{"compound": "fluorite-type SrCl2", "space_group": "Fm-3m", "system": "-2% biaxial strain in the (001) plane", "method": "PBE", "lowest Γ-point phonon frequency excluding acoustic modes (imaginary reported as negative) [cm-1]": 135.9, "mean electronic dielectric constant ε_∞": 2.921, "direction-averaged n(0)": 1.709, "refractive index difference n_e − n_o": 0.006, "measured": "unstrained SrCl2 (Fm-3m): refractive index 1.65 (at 589 nm); unstrained SrCl2 (fluorite, Fm-3m): electronic permittivity 2.72"}
{"compound": "In3BiO6", "space_group": "R3", "method": "MACE-MPA-0 (machine-learned potential)", "remark": "without LO-TO splitting", "top zone-centre optical mode [cm-1]": 543}
{"compound": "Ga2S2Se", "space_group": "P-3m1", "method": "r2SCAN+D3(BJ)-ATM", "average volume per atom [Å^3/atom]": 22.6}
{"compound": "PbSiGe2", "space_group": "P-4m2", "method": "PBEsol", "average volume per atom [Å^3/atom]": 25.8}
{"compound": "TiSi2C3", "space_group": "P3m1", "method": "HSE06", "calculated energy gap [eV]": 1.93}
{"compound": "InLi3", "space_group": "Fm-3m", "method": "MACE-MPA-0 (machine-learned potential)", "average volume per atom [Å^3/atom]": 18.8}
{"compound": "Nb2ZrHf2N5", "space_group": "Immm", "system": "+1.5% biaxial strain in the (001) plane", "method": "PBE", "remark": "doubtful: the k-mesh, or the interpolation on it, may be too coarse", "average DOS within approximately ±0.2 eV of the Fermi level [states/eV per atom]": 0.459}
{"compound": "WReVNbS8", "space_group": "Pmm2", "method": "PET-OMat-S (machine-learned potential)", "remark": "doubtful: it includes the strain energy of another functional's geometry", "ΔH_f [eV/atom]": -0.75}
{"compound": "AlBNAs", "space_group": "Pmm2", "method": "LAK", "average DOS within approximately ±0.2 eV of the Fermi level [states/eV per atom]": 0.185, "mean Fermi speed [10⁵ m/s]": 8.642}
{"compound": "AlRu3W3Si2", "space_group": "P-62m", "system": "at 4 GPa", "method": "PET-OMat-S (machine-learned potential)", "average volume per atom [Å^3/atom]": 14.2}
{"compound": "SnGeO4", "space_group": "Cmmm", "system": "+1% biaxial strain in the (001) plane", "method": "LDA", "average volume per atom [Å^3/atom]": 10.5}
{"compound": "α-In2CdSe4", "system": "+1% biaxial strain in the (001) plane", "method": "r²SCAN", "remark": "doubtful", "harmonic mean of the directional hole effective masses [mₑ]": 0.429}
{"compound": "Hg4PbSeTe4", "space_group": "R3m", "method": "HSE06", "calculated energy gap [eV]": 0.21}
{"compound": "LaPO4", "space_group": "I41/amd", "method": "SevenNet-l3i5 (machine-learned potential)", "average volume per atom [Å^3/atom]": 14.0, "measured": "LaPO4 (P21/c): volume 12.66 Å³/atom (diffraction)"}
{"compound": "ZrHfSi2O8", "space_group": "I-4m2", "method": "mBJ", "calculated energy gap [eV]": 5.87}
{"compound": "anti-Ruddlesden-Popper Ca4Sb2O", "space_group": "I4/mmm", "system": "-0.8% biaxial strain in the (001) plane", "method": "PBEsol", "remark": "without LO-TO splitting", "top zone-centre optical mode [cm-1]": 365}